Calculated properties

GGA-PBE gives CoIrSi₂ (space group P2₁) (+1.2% uniaxial strain parallel to [001]) a longest center-to-vertex distance in the Si coordination polyhedron of 2.977 Å and a mean transverse strain ε_trans of -0.441 %.
DFT-LDA predicts that NiFe₃O₄ (space group Pmmm) (+1% biaxial strain parallel to (001)) (remark: doubtful) has a density of states N(E) averaged over approximately EF ± 0.2 eV of 0.827 states/eV per atom and a spin polarization ratio near the Fermi energy of -63.11 %.
GFN1-xTB (tight binding) predicts that ordered Sn₀.₃₇₅Si₀.₆₂₅ (space group R3m) has a mean atomic volume of 25.7 Å³/atom.
GW (G0W0@PBE) gives ordered Hf₀.₅Zr₀.₅NiSn (space group R3m) (+1% uniaxial strain parallel to [0001]) a computed Eg of 0.84 eV.
SevenNet-0 (machine-learned potential) predicts that Ni₇CoGe₄Si₄ (space group Pm) (-1% biaxial strain parallel to (010)) has a mean atomic volume of 12.8 Å³/atom.
MACE-MPA-0 (machine-learned potential) predicts that ErHF (space group F4̄3m) (under an applied pressure of 12 GPa) has a mean atomic volume of 11.2 Å³/atom.
DFT-LDA predicts that Si₂CO₆ (space group C2) (-1.2% uniaxial strain parallel to [010]) has a lattice parameter along the a axis of 7.484 Å, a cell parameter along the b axis of 4.744 Å, a lattice parameter c of 5.067 Å, a density ρ of 3.031 g/cm^3, a mean nearest-neighbour (NN) spacing of 1.478 Å and a min. Si–1NN distance of 1.603 Å.
GGA-PBE predicts that a nanosheet of PtSnTe₄ has an E_vac − EF of 4.67 eV.
GGA-PBEsol gives MnCoPdNi (space group Pmmm) (+1% biaxial strain in the (001) plane) a longest center-to-vertex distance in the Co coordination polyhedron of 2.578 Å and a strain perpendicular to the (001) plane of -0.972 %.
r²SCAN predicts that GaTlSTe (space group Fmmm) has an enthalpy of formation of -0.04 eV atom⁻¹.
r²SCAN predicts that LaBiAl2O6 (space group I-42m) has a hole conductivity effective mass (directional harmonic mean) of 1.248 m0.
GGA-PBE predicts that Au₂YP₂ (space group I4/mmm) has a density ρ of 9.570 g/cm^3, a mean nearest-neighbour (NN) spacing of 2.622 Å, a lattice parameter along the a axis of 3.962 Å, a lattice parameter c of 12.04 Å and a mean distance between the gold site and the 4 closest atoms of 2.707 Å.
GGA-PBEsol gives ordered LiCl₀.₈Br₀.₂ (space group R3̄m) an enthalpy of formation of -1.85 eV atom⁻¹.
SCAN predicts that h-FeYO₃ (space group P6₃/mmc) ((0001) in-plane biaxial strain of +4.5%, no out-of-plane cell relaxation) (remark: not the ground state) has a net magnetic moment μ of 1.00 μB/atom.
PET-OMat-S (machine-learned potential) gives Al₂CuTa (space group I4/mmm) an enthalpy of formation of -0.03 eV atom⁻¹.
PET-OMAD-S (machine-learned potential) predicts that ordered Ta₀.₅Nb₀.₅N (space group P6̄m2) (uniaxial strain ∥ [0001]: +2%, transverse dimensions constant) has an E_strain of 9.214 meV/atom and a tension-positive uniaxial stress of 13.49 GPa.
GGA-PBE gives wurtzite ZnO (space group P6₃mc) a mean atomic volume of 12.3 Å³/atom. In the lab, it shows a volume of 11.90 Å³/atom (293 K, diffraction).
HSEsol gives ordered In₀.₅Sc₀.₅N (space group P3m1) (in the unit cell of InAlN₂) a computed minimum direct energy gap of 2.958 eV.
GGA-PBEsol predicts that GaIn₅PAs₅ (space group P3m1) (-1.5% biaxial strain parallel to (0001)) has a mean atomic volume of 26.3 Å³/atom.
GGA-PBEsol predicts that Ni2In-type Rb₂S (space group P6₃/mmc) has a mean atomic volume of 31.6 Å³/atom. Experimentally, Rb2S (Fm-3m) has a volume of 37.31 Å³/atom (diffraction).
PET-MAD-S 1.6 (machine-learned potential) predicts that WO3 (space group P4/nmm) (+2% uniaxial strain along [110]) has an E_strain of 7.550 meV/atom and a tension-positive uniaxial stress of 8.510 GPa.
GGA-PBE gives Ga₂Ni₆Ho₃ (space group Im3̄m) a lattice parameter along the a axis of 8.856 Å.
GGA-PBEsol predicts that a nanosheet of WNbS₂Se₂ (biaxially strained in plane by -0.75%) has a density of states N(E) averaged over approximately EF ± 0.2 eV of 0.556 states/eV per atom, an E_strain of 1.858 meV/atom and an average in-plane stress σ2D (+ tensile, − compressive) of -1.144 N/m.
GGA-PBE gives InHf₃N₄ (space group Pm3̄m) (remark: without LO-TO splitting) a top zone-centre optical mode of 447 1/cm.